HSE run on monoclinic Ca₂MgTaO₆ (calcium magnesium tantalum oxide) in P2₁/c finished: highest O on-site moment magnitude within atom-centered spheres = 0.24 μ_B
HSE run on SrCuO2 in Cmcm finished: highest Cu on-site moment magnitude within atom-centered spheres = 0.66 μ_B
HSE run on trigonal TlCrMo₂O₈ (thallium chromium molybdenum oxide) in P3̄m1 finished: highest Cr on-site moment magnitude within atom-centered spheres = 2.40 μ_B
HSE run on trigonal CsPmMnBr₆ (cesium promethium manganese bromide) in P312 (remark: 4f moments left out) finished: highest Mn on-site moment magnitude within atom-centered spheres = 4.58 μ_B
HSE run on orthorhombic Sr₂YNi₂AlO₇ in Ima2 finished: highest Ni on-site moment magnitude within atom-centered spheres = 1.63 μ_B
HSE run on BaNiRuO6 in C2 finished: highest Ni on-site moment magnitude within atom-centered spheres = 0.89 μ_B, highest Ru on-site moment magnitude within atom-centered spheres = 0.52 μ_B
HSE run on rhombohedral Na₂PbMnBr₆ (sodium lead manganese bromide) in R3 finished: highest Mn on-site moment magnitude within atom-centered spheres = 4.56 μ_B
HSE run on NiFe2Cl8 in C2/m finished: highest Fe on-site moment magnitude within atom-centered spheres = 3.89 μ_B, highest Ni on-site moment magnitude within atom-centered spheres = 1.66 μ_B, highest Cl on-site moment magnitude within atom-centered spheres = 0.20 μ_B
HSE run on triclinic Ni₂Mn₃Nb(PO₄)₆ in P1 finished: highest Mn on-site moment magnitude within atom-centered spheres = 3.30 μ_B, highest Ni on-site moment magnitude within atom-centered spheres = 1.77 μ_B
HSE run on monoclinic Li₄CrMoO₆ (lithium chromium molybdenum oxide) in C2 finished: highest Cr on-site moment magnitude within atom-centered spheres = 2.42 μ_B, highest Mo on-site moment magnitude within atom-centered spheres = 0.50 μ_B
HSE run on rhombohedral La₂AgIrO₆ (lanthanum silver iridium oxide) in R3̄ finished: highest Ir on-site moment magnitude within atom-centered spheres = 0.92 μ_B
HSE run on triclinic MnF₆ (manganese fluoride) in P1̄ finished: highest Mn on-site moment magnitude within atom-centered spheres = 1.76 μ_B, highest F on-site moment magnitude within atom-centered spheres = 0.47 μ_B
HSE run on Sr2CuWO6 in C2/m finished: highest Cu on-site moment magnitude within atom-centered spheres = 0.78 μ_B [experiment: Sr2CuWO6 (I4/m): ordered moment 0.57 μB (for Cu, at 3 K, by neutron diffraction, on a powder)]
HSE run on trigonal SrRhTeO₆ in P3̄1c finished: highest Rh on-site moment magnitude within atom-centered spheres = 0.55 μ_B, highest O on-site moment magnitude within atom-centered spheres = 0.12 μ_B
HSE run on monoclinic PdRhF₆ (palladium rhodium fluoride) in P2₁/c finished: highest Pd on-site moment magnitude within atom-centered spheres = 0.65 μ_B
HSE run on monoclinic Na₂NbReO₆ (sodium niobium rhenium oxide) in P2₁/c finished: highest Re on-site moment magnitude within atom-centered spheres = 0.76 μ_B
HSE run on Li4MnFe3(BO3)4 in P1 finished: highest Mn on-site moment magnitude within atom-centered spheres = 4.13 μ_B, highest Fe on-site moment magnitude within atom-centered spheres = 3.37 μ_B
HSE run on orthorhombic SrV₂O₅ (strontium vanadium oxide) in Pmmn finished: highest V on-site moment magnitude within atom-centered spheres = 0.71 μ_B
HSE run on tetragonal MnTiMoO₆ (manganese titanium molybdenum oxide) in P4₂nm finished: highest Mn on-site moment magnitude within atom-centered spheres = 3.45 μ_B, highest Mo on-site moment magnitude within atom-centered spheres = 0.51 μ_B
HSE run on hexagonal CoV₃S₈ (cobalt vanadium sulfide) in P6₃mc finished: highest V on-site moment magnitude within atom-centered spheres = 1.01 μ_B, highest Co on-site moment magnitude within atom-centered spheres = 0.20 μ_B, highest S on-site moment magnitude within atom-centered spheres = 0.17 μ_B
HSE run on monoclinic Rb₃CuMn₂Cl₉ (rubidium copper manganese chloride) in C2/m finished: highest Mn on-site moment magnitude within atom-centered spheres = 4.39 μ_B, highest Cu on-site moment magnitude within atom-centered spheres = 0.62 μ_B
HSE run on RbNiRhBr6 in P312 finished: highest Ni on-site moment magnitude within atom-centered spheres = 1.65 μ_B
HSE run on monoclinic NaGd₂WO₆ (sodium gadolinium tungsten oxide) in C2/m finished: highest Gd on-site moment magnitude within atom-centered spheres = 6.87 μ_B, highest W on-site moment magnitude within atom-centered spheres = 0.41 μ_B
HSE run on orthorhombic Ba₂CoO₄ (barium cobalt oxide) in Cmcm finished: highest Co on-site moment magnitude within atom-centered spheres = 3.02 μ_B, highest O on-site moment magnitude within atom-centered spheres = 0.39 μ_B [experiment: Ba2CoO4 (P21/c): ordered moment 2.69 μB (for Co, at 5 K, by neutron diffraction, on a single crystal)]